Calculated properties

Within GFN1-xTB (tight binding), rutile TiO₂ (+1.5% shear strain between [100] and [001]) is found to have a calculated direct band gap of 1.487 eV. In experiments on unstrained TiO2 (rutile, P42/mnm), the smallest direct gap is 3.2 eV.
cubic AlAs (+1.5% biaxial strain in the (001) plane) was studied in PBEsol0, where its calculated direct band gap equals 2.951 eV. Measurements on unstrained AlAs (zinc blende, F-43m) find a smallest direct gap of 3.03 eV (300 K).
Within PBE, alpha-AgSbS₂ (#15) (-0.75% uniaxial strain along [001]) is found to have a calculated direct band gap of 1.496 eV. In the lab, unstrained AgSbS2 (miargyrite, C2/c) shows a band gap of 1.7 eV.
Cs₃LuH₃Br₃ (#160) (at 1 GPa) was studied in HSE06@PBE, where its calculated direct band gap equals 4.975 eV.
Within HSE06@PBE, WMoO₆ (#25) is found to have a calculated direct band gap of 2.218 eV.
Within HSE06@PBE, GaAl2N3 (P63mc) is found to have a calculated direct band gap of 4.566 eV. When GaAl2N3 (alloy, P63mc) is measured, the band gap is 4.87 eV (film, optical transmittance and reflectance).
LaYAl₂O₆ (#155) was studied in PBE0+D3(BJ)-ATM, where its calculated direct band gap equals 6.949 eV.
In₂PAs (#115) (+2% uniaxial strain along [100]) was studied in PBE+D3(BJ) (remark: doubtful: the gap is so narrow that the bands may be crossed or inverted), where its calculated direct band gap equals 0.044 eV.
Mg₂SnGeO₆ (#146) was studied in r²SCAN0, where its calculated direct band gap equals 6.527 eV.
Within GW (G0W0 from PBE), CdZn₃O₄ (#156) is found to have a calculated direct band gap of 0.806 eV. In experiments on CdZn3O4 (alloy, P63mc), the band gap is 2.46 eV (film, near-band-edge luminescence).
Within HSE06@PBE, PbSnO₃ (#12) is found to have a calculated direct band gap of 2.729 eV. Experimentally, PbSnO3 (Fd-3m) has a band gap of 2.8 eV (powder, UV-vis diffuse reflectance).
Within HSEsol, LaInO3 (Pm-3m) is found to have a calculated direct band gap of 4.492 eV.
Within LDA, HfTiO4 (C2) (+2% biaxial strain in the (001) plane, other dimensions held) is found to have a calculated direct band gap of 2.974 eV.
Within HSE06@PBE, 4H-ZnS (P63mc) (-0.8% biaxial strain in the (10-10) plane) is found to have a calculated direct band gap of 3.494 eV. As measured, unstrained ZnS (4H, P63mc) has a band gap of 3.85 eV.
tetragonal BiOBr (P4/nmm) (+0.75% uniaxial strain along [100]) was studied in HSE03, where its calculated direct band gap equals 3.035 eV. Measurements on unstrained BiOBr (P4/nmm) find a smallest direct gap of 3.0 eV (293 K, optical absorption).
Within HSE06@PBE, Cs₂SnI₆ (#225) is found to have a calculated direct band gap of 0.962 eV.
Within LDA+U, K₂NiF₆ (#225) is found to have a calculated direct band gap of 2.127 eV.
Al₄As₃Sb (#8) was studied in PBEsol, where its calculated direct band gap equals 1.049 eV.
Within GLLB-SC, cubic BaSnO₃ (-0.5% uniaxial strain along [111]) is found to have a calculated direct band gap of 3.294 eV. Experiment gives unstrained BaSnO3 (cubic perovskite, Pm-3m) a smallest direct gap of 3.1 eV (single crystal, optical transmission).
Within HSE06, Al₄P₃Sb (#38) (on the lattice of Al4P3As) is found to have a calculated direct band gap of 1.017 eV.
Within r2SCAN, SrCaPbTiO₆ (#82) is found to have a calculated direct band gap of 2.305 eV.
InTe (R3m) was studied in PBE+D3(BJ), where its calculated direct band gap equals 0.241 eV. Experiment gives InTe (I4/mcm) a band gap of 0.22 eV (polycrystal, optical absorption).
GeSi₂O₆ (#21) (+1% biaxial strain in the (001) plane, other dimensions held) was studied in r²SCAN+rVV10, where its calculated direct band gap equals 5.321 eV.
Within LDA, Ga₅AlN₆ (#8) (-2.4% uniaxial strain along [010]) is found to have a calculated direct band gap of 2.114 eV.